{"compound": "CdZnTe2", "space_group": "P4/mmm", "method": "PET-OMAD-S (machine-learned potential)", "elastic constant C44 [GPa]": 11.98, "Poisson's ratio (Hill average)": 0.323, "longitudinal speed of sound in a polycrystal [km/s]": 3.316, "transverse speed of sound in a polycrystal [km/s]": 1.696, "elastic Debye temperature [K]": 193.5}
{"compound": "I1 Mg1 Sb1 Se2", "space_group": "C2/m, No. 12", "method": "HSE06", "calculated smallest direct gap [eV]": 1.943}
{"compound": "Al1 Ga7 S8", "space_group": "P3m1, No. 156", "system": "+1% biaxial strain in the (0001) plane", "method": "HSE06+D3", "lattice constant a [Å]": 3.613, "lattice constant c [Å]": 31.62, "density [g/cm³]": 3.583, "mean distance to the nearest neighbour [Å]": 2.334, "shortest distance from Al to its first shell of neighbours [Å]": 2.317, "longest distance from Al to its first shell of neighbours [Å]": 2.504}
{"compound": "YTaO4", "space_group": "Cmc21", "method": "revTPSS", "hole mass (harmonic mean over directions) [m_e]": 2.064}
{"compound": "NiAs-type magnesium telluride", "method": "LDA (VWN)", "calculated smallest direct gap [eV]": 1.760, "experimental value": "MgTe (F-43m): band gap = 3.5 eV (quoted in the Experimental column of Table 1)"}
{"compound": "Cu1 Pd1 V2", "space_group": "P4/mmm, No. 123", "method": "PET-OMat-S (machine-learned potential)", "formation energy [eV per atom]": 0.0}
{"compound": "MgBe3Ge4P8", "space_group": "C2", "system": "-1.5% biaxial strain in the (001) plane", "method": "HSE06", "remark": "doubtful", "mean electron effective mass [electron masses]": 0.33}
{"compound": "Hf2 Mn3 Ni1", "space_group": "R-3m, No. 166", "method": "PET-OMat-S (machine-learned potential)", "elastic constant C44 [GPa]": 75.76, "Poisson's ratio (Hill average)": 0.343, "longitudinal speed of sound in a polycrystal [km/s]": 4.887, "transverse speed of sound in a polycrystal [km/s]": 2.388, "elastic Debye temperature [K]": 332.8}
{"compound": "Co6 Fe5 Ga1", "space_group": "Immm, No. 71", "method": "PBEsol+DMFT", "largest lasting moment of a d shell in the paramagnet [μB]": 2.429, "largest instantaneous moment of a d shell [μB]": 2.684}
{"compound": "Ca1 Ga2 La2 Ni4", "space_group": "C2/m, No. 12", "system": "+0.75% shear strain between [001] and [010]", "method": "MACE-MPA-0 (machine-learned potential)", "energy relative to the unstrained cell [meV/atom]": 0.083, "shear stress [GPa]": 0.185}
{"compound": "Ga1 Ir4 La2 Si3", "space_group": "P-4m2, No. 115", "method": "LDA", "density of states within about 0.2 eV of the Fermi level [states/eV per atom]": 0.600}
{"compound": "Co4 Cu1 Ni1", "space_group": "P-6, No. 174", "method": "HSEsol", "net magnetic moment [μB per atom]": 1.4}
{"compound": "Ce1 Mg1 Ni2 P2", "space_group": "P-3m1, No. 164", "method": "HSE06", "calculated band gap [eV]": 0.0}
{"compound": "Fe1 Si2 Ti2", "space_group": "P4/mbm, No. 127", "system": "+1% biaxial strain in the (100) plane", "method": "PET-OMat-S (machine-learned potential)", "volume [Å³ per atom]": 14}
{"compound": "Al1 Lu2 O6 Sc1", "space_group": "C2/m, No. 12", "system": "+3% uniaxial strain along [010], other dimensions held", "method": "r2SCAN", "remark": "without LO-TO splitting", "highest zone-center phonon frequency [cm⁻¹]": 696}
{"compound": "Ba2 Mo1 O5", "space_group": "I4mm, No. 107", "method": "AM05", "volume [Å³ per atom]": 18}
{"compound": "As1 Sb1 Si1 Zn1", "space_group": "I2_12_12_1, No. 24", "method": "HSE06", "volume [Å³ per atom]": 25}
{"compound": "In3PAs2", "space_group": "I-4m2", "method": "PBEsol", "formation energy [eV per atom]": -0.2}
{"compound": "MnCoTiSi2", "space_group": "I-4m2", "method": "r2SCAN", "remark": "doubtful", "shear modulus (Hill average) [GPa]": 71.08, "Young's modulus (Hill average) [GPa]": 182.6, "elastic constant C11 [GPa]": 195.4, "elastic constant C12 [GPa]": 109.2, "elastic constant C13 [GPa]": 97.75, "elastic constant C33 [GPa]": 285.2}
{"compound": "Ge1 Pd1 Ti1", "space_group": "P-62m, No. 189", "system": "+2.4% uniaxial strain along [0001]", "method": "HSE06", "density of states within about 0.2 eV of the Fermi level [states/eV per atom]": 0.314, "energy relative to the unstrained cell [meV/atom]": 3.544, "uniaxial stress, positive in tension [GPa]": 2.898}
{"compound": "Ge4 Ir1 Pt3", "space_group": "C2/m, No. 12", "method": "PBEsol", "remark": "without LO-TO splitting", "highest zone-center phonon frequency [cm⁻¹]": 259}
{"compound": "Co4 Ir1", "space_group": "I4/m, No. 87", "method": "r2SCAN", "density of states within about 0.2 eV of the Fermi level [states/eV per atom]": 0.864, "spin polarisation near the Fermi level [%]": -65.44, "largest spin moment on one atom [μB]": 1.908}
{"compound": "Ag3 Pt5", "space_group": "Amm2, No. 38", "system": "+1% biaxial strain in the (001) plane", "method": "PBEsol", "density of states within about 0.2 eV of the Fermi level [states/eV per atom]": 0.815, "energy relative to the unstrained cell [meV/atom]": 3.244, "mean in-plane stress, positive in tension [GPa]": 3.277}
{"compound": "Cd1 Li2 S4 Sn1", "space_group": "I-42m, No. 121", "method": "LDA", "formation energy [eV per atom]": -0.9}
{"compound": "Co1 Fe1 Ga1 V1", "space_group": "F-43m, No. 216", "system": "-1.6% uniaxial strain along [001]", "method": "PBEsol+SOC", "calculated band gap [eV]": 0.0}
{"compound": "rhombohedral lanthanum aluminate", "space_group": "R-3c, No. 167", "method": "PBEsol+D3", "calculated band gap [eV]": 3.8, "experimental value": "band gap = 5.6 eV (single crystal, optical measurement)"}
{"compound": "B3 In1 N2 P2", "space_group": "Pmm2, No. 25", "system": "+3% biaxial strain in the (010) plane, other dimensions held", "method": "HSEsol", "onset of strong absorption (10 per μm) [eV]": 1.231, "reflectance at 589 nm [%]": 32.72, "refractive index at 589 nm": 3.076, "extinction coefficient at 589 nm": 1.294, "refractive index at 193 nm": 2.337, "extinction coefficient at 193 nm": 0.645}
{"compound": "S1 Se5 Sn1 Zr2", "space_group": "Cm, No. 8", "method": "SCAN+rVV10", "remark": "doubtful: the gap is so narrow that the bands may be inverted", "mean electron effective mass [electron masses]": 0.43}
{"compound": "As1 Cr1 Se4", "space_group": "C2/m, No. 12", "system": "spins parallel", "method": "LDA", "net magnetic moment [μB per atom]": 0.3}
{"compound": "A15 tantalum", "method": "r2SCAN", "volume [Å³ per atom]": 18, "experimental value": "Ta (P-421m): volume = 18.44 Å³/atom (295 K, diffraction)"}
{"compound": "Pd3 S1", "space_group": "Cmcm, No. 63", "system": "+2% biaxial strain in the (010) plane, other dimensions held", "method": "PBEsol", "calculated band gap [eV]": 0.0}
{"compound": "Ge1 O1 Ti3", "space_group": "Pm-3m, No. 221", "method": "SevenNet-0 (machine-learned potential)", "shear modulus (Hill average) [GPa]": 56.73, "Young's modulus (Hill average) [GPa]": 150.8, "elastic constant C11 [GPa]": 236.4, "elastic constant C12 [GPa]": 102.6, "elastic constant C44 [GPa]": 50.82, "Poisson's ratio (Hill average)": 0.329}